scotlandite (PbSO₃) was studied in DFT (r2SCAN), where its maximum eigenvalue of the hole effective-mass tensor equals 5.12 m0, its splitting between the top two valence bands at the VBM equals 0.44 eV, its minimum CB to CB+1 separation ΔE_min around the CBM equals 0.05 eV and its smallest separation ΔE_min to the next band for near-edge hole states equals 0.29 eV. LiGaBr₄ (P2₁/c) was studied in r²SCAN+rVV10, where its maximum eigenvalue of the hole effective-mass tensor equals 10.22 m0, its splitting between the top two valence bands at the VBM equals 0.08 eV, its minimum CB to CB+1 separation ΔE_min around the CBM equals 0.21 eV, its smallest separation ΔE_min to the next band for near-edge hole states equals 0.00 eV, its abs(E_c↑ − E_c↓) equals 0.00 eV and its splitting between the spin-up and spin-down valence band maxima equals 0.00 eV. Within DFT (r2SCAN), beta-Li₃Sb is found to have a maximum eigenvalue of the hole effective-mass tensor of 0.36 m0, a splitting between the top two valence bands at the VBM of 0.31 eV, a minimum CB to CB+1 separation ΔE_min around the CBM of 2.23 eV, a smallest separation ΔE_min to the next band for near-edge hole states of 0.00 eV, an abs(E_c↑ − E_c↓) of 0.00 eV and a splitting between the spin-up and spin-down valence band maxima of 0.00 eV. CaPbBr₄ (Fdd2) was studied in DFT (r2SCAN), where its maximum eigenvalue of the hole effective-mass tensor equals 6.46 m0, its density of states effective mass of holes m_dh equals 7.42 m0, its splitting between the top two valence bands at the VBM equals 0.18 eV and its smallest separation ΔE_min to the next band for near-edge hole states equals 0.00 eV. Within DFT (r2SCAN), Cs2TlAsO3 (R3m) is found to have a maximum eigenvalue of the hole effective-mass tensor of 0.53 m0, a density of states effective mass of holes m_dh of 0.48 m0, a splitting between the top two valence bands at the VBM of 1.59 eV and a smallest separation ΔE_min to the next band for near-edge hole states of 1.49 eV. Within DFT (r2SCAN), CaSb₂S₄ (R3̄m) is found to have a maximum eigenvalue of the hole effective-mass tensor of 0.87 m0, a density of states effective mass of holes m_dh of 0.78 m0, a splitting between the top two valence bands at the VBM of 1.54 eV and a smallest separation ΔE_min to the next band for near-edge hole states of 0.79 eV. Within DFT (r2SCAN), 2H-WS2 (P63/mmc) is found to have a maximum eigenvalue of the hole effective-mass tensor of 0.78 m0, a splitting between the top two valence bands at the VBM of 1.19 eV, a minimum CB to CB+1 separation ΔE_min around the CBM of 0.63 eV, a smallest separation ΔE_min to the next band for near-edge hole states of 0.62 eV and a r2SCAN-calculated average conduction-band effective mass parallel to the layers of 0.58 m0. When WS2 (single-layer 2H, P63/mmc) is measured, the hole mass is 0.45 m_e (monolayer, doped, 85 K, ARPES). NbS2Br2 (C2/m) was studied in r²SCAN+rVV10, where its maximum eigenvalue of the hole effective-mass tensor equals 10.1 m0, its splitting between the top two valence bands at the VBM equals 1.07 eV, its minimum CB to CB+1 separation ΔE_min around the CBM equals 0.49 eV, its smallest separation ΔE_min to the next band for near-edge hole states equals 0.73 eV, its abs(E_c↑ − E_c↓) equals 0.00 eV and its splitting between the spin-up and spin-down valence band maxima equals 0.00 eV. Within r²SCAN+rVV10, Sr₂OI₂ (Ibam) is found to have a maximum eigenvalue of the hole effective-mass tensor of 3.89 m0, a splitting between the top two valence bands at the VBM of 0.41 eV, a minimum CB to CB+1 separation ΔE_min around the CBM of 1.17 eV, a smallest separation ΔE_min to the next band for near-edge hole states of 0.01 eV, an abs(E_c↑ − E_c↓) of 0.00 eV and a splitting between the spin-up and spin-down valence band maxima of 0.00 eV. PbIn₂Se₄ (Cccm) was studied in r²SCAN+rVV10, where its maximum eigenvalue of the hole effective-mass tensor equals 2.33 m0, its splitting between the top two valence bands at the VBM equals 0.04 eV, its minimum CB to CB+1 separation ΔE_min around the CBM equals 0.40 eV, its smallest separation ΔE_min to the next band for near-edge hole states equals 0.00 eV, its abs(E_c↑ − E_c↓) equals 0.00 eV and its splitting between the spin-up and spin-down valence band maxima equals 0.00 eV. Within r²SCAN+rVV10, Ga₂Te₃ (Imm2) is found to have a maximum eigenvalue of the hole effective-mass tensor of 3.85 m0, a splitting between the top two valence bands at the VBM of 1.75 eV, a minimum CB to CB+1 separation ΔE_min around the CBM of 0.08 eV, a smallest separation ΔE_min to the next band for near-edge hole states of 0.84 eV and a larger of the average electron and hole effective masses of 0.60 m0. Measurements on Ga2Te3 (α, cubic, F-43m) find a hole mass of 0.23 m_e. Within r²SCAN+D4, WS4 (C2) is found to have a maximum eigenvalue of the hole effective-mass tensor of 19.14 m0, a splitting between the top two valence bands at the VBM of 0.35 eV and an electron effective mass averaged in the layer plane of 0.31 m0. Within DFT (r2SCAN), KFeSe2 (C2/c) is found to have a maximum eigenvalue of the hole effective-mass tensor of 5.253 m0 and a splitting between the top two valence bands at the VBM of 0.43 eV. Zn₂BeTe₃ (Imm2) was studied in DFT (r2SCAN), where its maximum eigenvalue of the hole effective-mass tensor equals 1.821 m0, its splitting between the top two valence bands at the VBM equals 0.08 eV and its complexity factor N_v*K* for electrons equals 10.4. Within r²SCAN+rVV10, NaMn₂SbSe (I4mm) is found to have a maximum eigenvalue of the hole effective-mass tensor of 17.19 m0, a splitting between the top two valence bands at the VBM of 0.66 eV, a minimum CB to CB+1 separation ΔE_min around the CBM of 0.10 eV and a smallest separation ΔE_min to the next band for near-edge hole states of 0.56 eV. Within DFT (r2SCAN), SrMn₂N₂ (P3̄m1) is found to have a maximum eigenvalue of the hole effective-mass tensor of 3.49 m0, a splitting between the top two valence bands at the VBM of 0.00 eV, a minimum CB to CB+1 separation ΔE_min around the CBM of 1.30 eV and a smallest separation ΔE_min to the next band for near-edge hole states of 0.00 eV. AgHgGaSe₃ (C222₁) was studied in r²SCAN+rVV10, where its maximum eigenvalue of the hole effective-mass tensor equals 1.99 m0, its splitting between the top two valence bands at the VBM equals 0.22 eV, its minimum CB to CB+1 separation ΔE_min around the CBM equals 0.97 eV and its smallest separation ΔE_min to the next band for near-edge hole states equals 0.05 eV. SrCd2SbP (P21/m) was studied in r²SCAN+rVV10, where its maximum eigenvalue of the hole effective-mass tensor equals 1.05 m0, its splitting between the top two valence bands at the VBM equals 0.34 eV, its minimum CB to CB+1 separation ΔE_min around the CBM equals 0.33 eV, its smallest separation ΔE_min to the next band for near-edge hole states equals 0.24 eV, its larger of the average electron and hole effective masses equals 0.24 m0 and its contrast between the preferred directions of electrons and holes equals 8.8. Tl2CdZrS4 (C2/c) was studied in DFT (r2SCAN), where its maximum eigenvalue of the hole effective-mass tensor equals 0.80 m0, its splitting between the top two valence bands at the VBM equals 0.85 eV, its minimum CB to CB+1 separation ΔE_min around the CBM equals 0.30 eV, its smallest separation ΔE_min to the next band for near-edge hole states equals 0.65 eV and its larger of the average electron and hole effective masses equals 0.59 m0. Within r²SCAN+rVV10, SbSeI (Pnma) is found to have a maximum eigenvalue of the hole effective-mass tensor of 1.57 m0, a splitting between the top two valence bands at the VBM of 0.09 eV, a minimum CB to CB+1 separation ΔE_min around the CBM of 0.00 eV and a smallest separation ΔE_min to the next band for near-edge hole states of 0.00 eV. NaSbSe2 (Fd-3m) was studied in DFT (r2SCAN), where its maximum eigenvalue of the hole effective-mass tensor equals 1.17 m0, its splitting between the top two valence bands at the VBM equals 0.00 eV, its minimum CB to CB+1 separation ΔE_min around the CBM equals 0.59 eV, its smallest separation ΔE_min to the next band for near-edge hole states equals 0.00 eV and its heaviest directional mass among electrons and holes equals 1.17 m0. Ba₈HfSn₇O₂₄ (Pm3̄m) was studied in DFT (r2SCAN), where its maximum eigenvalue of the hole effective-mass tensor equals 2.02 m0, its splitting between the top two valence bands at the VBM equals 0.00 eV, its minimum CB to CB+1 separation ΔE_min around the CBM equals 2.73 eV, its smallest separation ΔE_min to the next band for near-edge hole states equals 0.00 eV, its abs(E_c↑ − E_c↓) equals 0.00 eV and its splitting between the spin-up and spin-down valence band maxima equals 0.00 eV. AgNbO3 (Ima2) was studied in DFT (r2SCAN), where its maximum eigenvalue of the hole effective-mass tensor equals 5.80 m0, its splitting between the top two valence bands at the VBM equals 0.23 eV, its minimum CB to CB+1 separation ΔE_min around the CBM equals 0.26 eV, its smallest separation ΔE_min to the next band for near-edge hole states equals 0.00 eV and its complexity factor N_v*K* for electrons equals 1.0. Hg₃(BO₃)₂ (R3̄c) was studied in r²SCAN+rVV10, where its maximum eigenvalue of the hole effective-mass tensor equals 6.28 m0, its splitting between the top two valence bands at the VBM equals 0.11 eV, its minimum CB to CB+1 separation ΔE_min around the CBM equals 1.60 eV, its smallest separation ΔE_min to the next band for near-edge hole states equals 0.00 eV, its abs(E_c↑ − E_c↓) equals 0.00 eV and its splitting between the spin-up and spin-down valence band maxima equals 0.00 eV.